Calculated properties

formula & space group & method & remark & enthalpy of formation [eV atom⁻¹] & experiment \\
\hline
VN & P-62m & GGA-PBE & - & -1.03 & VN (face centred cubic, Fm-3m): formation enthalpy -218 kJ/mol \\
MoW$_2$O$_9$ & Cmmm & r²SCAN & doubtful: it includes the strain energy of another functional's geometry & -2.18 & - \\
SnO2 & P6222 & r²SCAN+D3(BJ) & doubtful: it includes the strain energy of another functional's geometry & -1.41 & SnO2 (tetragonal, P42/mnm): formation enthalpy -580.7 kJ/mol (298 K) \\
RuPt$_3$Ge$_2$Si$_2$ & Pm & GGA-PBEsol & - & -0.61 & - \\
MoWO$_6$ & P4/mmm & revPBE & - & -1.84 & - \\
PtMg2 & Fm-3m & GGA-PBEsol & - & -0.55 & PtMg2 (I4/mcm): formation enthalpy -195.6 kJ/mol (powder, 298 K, solution calorimetry in tin) \\
InBNP & R3m & PBE+D3(BJ) & - & -0.20 & - \\
Cr$_2$MoTiC$_2$ & P4mm & GGA-PBEsol & - & -0.35 & - \\
In$_2$CS & R3m & r²SCAN+SOC & doubtful: it includes the strain energy of another functional's geometry & 0.09 & - \\
ZrHf$_2$O$_6$ & Immm & GGA-PBE & - & -3.45 & - \\
Si$_5$C$_3$ & P$\bar{4}$3m & BLYP & - & 0.15 & - \\
GeSi$_2$C$_2$Sn & P3m1 & r²SCAN & doubtful: it includes the strain energy of another functional's geometry & 0.44 & - \\
HfZrO$_4$ & P$\bar{4}$m2 & GGA-PBEsol & - & -3.59 & - \\
Al$_9$CuAg$_2$ & P4/mmm & PET-OMat-S (machine-learned potential) & - & 0.02 & - \\
SbAlPAs & P3m1 & PBE+D3 & doubtful: it includes the strain energy of another functional's geometry & -0.09 & - \\
HfMn$_2$BaO$_6$ & R3 & GGA-PBEsol & doubtful: it includes the strain energy of another functional's geometry & -2.51 & - \\
NbZrC$_2$ & P4/mmm & GGA-PBE & - & -0.76 & - \\
Nb$_2$TaN$_3$ & P$\bar{6}$m2 & GGA-PBE & - & -1.36 & - \\
Sn$_4$Au & Ccce & PW91 & doubtful: it includes the strain energy of another functional's geometry & -0.03 & Sn4Au (η, Aea2): formation enthalpy -38.7 kJ/mol (273 K) \\
germania & P6$_3$/mmc & PBE+D3(BJ) & doubtful: it includes the strain energy of another functional's geometry & -1.43 & GeO2 (phase not stated): formation enthalpy -536.8 kJ/mol (298 K) \\
Sn$_2$CuAg$_5$ & Pm & PET-MAD-S 1.6 (machine-learned potential) & - & 0.06 & - \\
TaNb3C4 & C2/m & GGA-PBEsol & - & -0.65 & - \\
NbTaN$_2$ & Pmm2 & LDA & - & -1.58 & - \\
Co2Ni2Si7Ge & Fmm2 & PET-OMat-S (machine-learned potential) & - & -0.38 & - \\